Simulation summary

Formula & Symmetry & measured & Method & Result \\
\hline
monoclinic InO$_4$V & C2/m & InO4V (phase not stated): density 4.61 g/cm³ (crystalline phase) & HSE06 hybrid DFT & calculated direct gap E$_g$^dir 4.78 eV; density 4.62 g/cc; energy above the convex hull of competing phases 20 meV atom⁻¹ \\
triclinic Ca$_5$Co$_3$O$_{16}$Si$_4$ & P$\bar{1}$ & - & r2SCAN meta-GGA & calculated direct gap E$_g$^dir 1.76 eV \\
CuGeAsS & Cc & - & HSE06 hybrid DFT & calculated direct gap E$_g$^dir 0.98 eV; bandgap calculated with spin–orbit coupling (SOC) 0.98 eV; density 4.97 g/cc; energy above the convex hull of competing phases 85 meV atom⁻¹ \\
tetradymite (Bi$_2$STe$_2$) & - & band gap 0.22 eV (polycrystal, from the Seebeck coefficient against temperature) & HSE06 hybrid DFT & calculated direct gap E$_g$^dir 0.80 eV; bandgap calculated with spin–orbit coupling (SOC) 0.16 eV \\
Ca4As3 & Pbam & - & HSE06 hybrid DFT & calculated direct gap E$_g$^dir 1.40 eV; bandgap calculated with spin–orbit coupling (SOC) 1.11 eV \\
BiCuS2 & Pnma & band gap 1.65 eV & HSE06 hybrid DFT & calculated direct gap E$_g$^dir 1.49 eV \\
monoclinic Cu$_2$Se$_3$SnTeZn & Cm & - & HSE06 hybrid DFT & calculated direct gap E$_g$^dir 0.53 eV \\
triclinic Bi$_2$O$_5$S & P1 & - & HSE06 hybrid DFT & calculated direct gap E$_g$^dir 3.92 eV \\
orthorhombic K$_2$PtTe$_2$ & Immm & - & HSE06 hybrid DFT & calculated direct gap E$_g$^dir 2.18 eV; bandgap calculated with spin–orbit coupling (SOC) 1.41 eV \\
alpha-O$_4$Sr$_2$V & - & O4Sr2V (I4/mmm): band gap 0.2 eV (film, optical conductivity) & HSEsol & calculated direct gap E$_g$^dir 2.44 eV; density 5.35 g/cc; energy above the convex hull of competing phases -21 meV atom⁻¹ \\
RaSiO3 & P212121 & - & HSE06 hybrid DFT & calculated direct gap E$_g$^dir 5.88 eV \\
monoclinic Ca$_2$Hf$_3$O$_8$ & C2/m & - & HSE06 hybrid DFT & calculated direct gap E$_g$^dir 5.96 eV; bandgap calculated with spin–orbit coupling (SOC) 5.82 eV \\